DFT results

## ilmenite NiTiO3 (R-3)
r²SCAN0 results
net spin moment: 0.4 μ_B/atom
measured: saturation moment per atom = 0.446 μB (in a saturating field, 1.5 K, pulsed-field magnetisation)

## Co4SiGe (P2_1/m), (010) slab, film 7.4 angstroms in thickness
DFT (PBEsol) results
net spin moment: 0.6 μ_B/atom

## MnZnS2, slab model of the (110) surface, roughly 7 Å in thickness, corresponding to a {100} face of the cubic parent
PBE+rVV10L results
net spin moment: 1.1 μ_B/atom

## V2TaNbO8 (C222)
DFT (PBE) results
net spin moment: 0.3 μ_B/atom

## V2Cl3Br3, two-dimensional structure
DFT (PBE) results
net spin moment: 0.5 μ_B/atom

## Ni2Ag3, slab model of the (100) surface, ~8 Å thick, outermost Ag replaced by Cu
DFT (PBE) results
net spin moment: 0.1 μ_B/atom

## NaCrSe2 (R-3m), (11-20) slab, film 7.4 angstroms in thickness
DFT (PBE) results
net spin moment: 0.8 μ_B/atom

## MnFeSSe (Pmm2), two-dimensional structure, 1 ML
HSEsol results
remark: doubtful: the cells may be in different spin or electronic states, so their differences needn't come from the stated change
net spin moment: 1.0 μ_B/atom

## CoPdNi (I4mm), (110) surface, 7.3 Å film
DFT (PBEsol) results
net spin moment: 1.0 μ_B/atom

## LaCo3Ni2 (Cmmm)
DFT (PBEsol) results
net spin moment: 0.8 μ_B/atom

## FePdNi (Imm2), (010) slab, film 7.0 angstroms in thickness
DFT (PBEsol) results
net spin moment: 1.3 μ_B/atom

## NaMnP (P4/nmm), (100) slab, film 3.8 angstroms in thickness
DFT (PBE) results
net spin moment: 0.9 μ_B/atom

## H2CrO2 (Cmc2_1), two-dimensional structure, 2L
LDA+U results
remark: not the ground state
net spin moment: 0.8 μ_B/atom

## CoFe, slab model of the (110) surface, ~8 Å thick, outermost Fe replaced by Ti
DFT (PBE) results
net spin moment: 1.1 μ_B/atom

## CoCu (C2/m), (100) slab, film 8.1 angstroms in thickness
r2SCAN meta-GGA results
net spin moment: 0.9 μ_B/atom

## RuFeCTe (Pmn2_1)
DFT (PBE) results
net spin moment: 0.4 μ_B/atom

## Co2AgCu (P4mm)
r2SCAN meta-GGA results
net spin moment: 0.9 μ_B/atom

## Co2Pd (Immm), (001) slab, film 15.8 angstroms in thickness
DFT (PBEsol) results
net spin moment: 1.3 μ_B/atom

## Co2B (dicobalt boride) (I4/mcm), (101) slab, film 7.9 angstroms in thickness
DFT-LDA results
net spin moment: 0.6 μ_B/atom

## Fe2CoNi (Pmmm), (110) slab, film 4.0 angstroms in thickness
DFT-LDA results
net spin moment: 1.9 μ_B/atom

## Li2MnCoAs2 (P-4m2), (001) slab, film 18.7 angstroms in thickness
PW91 results
remark: doubtful
net spin moment: 0.2 μ_B/atom

## CoFe2 (Cmmm)
DFT-LDA results
net spin moment: 2.2 μ_B/atom

## MnTiAsSb (P3m1)
DFT (PBEsol) results
net spin moment: 0.9 μ_B/atom

## spinel ZnCr2Se4
RPBE results
net spin moment: 0.9 μ_B/atom
measured: saturation moment per atom = 0.8571 μB (spinel, 2 K, magnetisation)

## Fe2CoPd (P4/mmm), (110) surface, 7.6 Å film
DFT (PBEsol) results
net spin moment: 1.9 μ_B/atom

## SnGeCr4Si2Se12, two-dimensional structure
r²SCAN+rVV10 results
net spin moment: 0.6 μ_B/atom

## La2ScFeO6 (P-6m2), (11-20) slab, film 5.7 angstroms in thickness
DFT (PBE) results
remark: not the ground state
net spin moment: 0.4 μ_B/atom

## WFeCo2P2 (Pmn2_1)
DFT (PBEsol) results
net spin moment: 0.4 μ_B/atom

## Pt3Au2Cu, slab model of the (100) surface, thickness ≈ 9 Å, indices referred to the ordered cell, Ni substituted for the outermost Au
DFT (PBEsol) results
net spin moment: 0.2 μ_B/atom

## FeCoB2 (I-4m2), (100) slab, film 7.3 angstroms in thickness
DFT (PBEsol) results
net spin moment: 0.4 μ_B/atom

## Mn2ZrSnO6 (R3)
DFT (PBEsol) results
remark: not the ground state
net spin moment: 1.0 μ_B/atom

## ZrCrRu2 (P4/mmm)
DFT (PBEsol) results
net spin moment: 0.6 μ_B/atom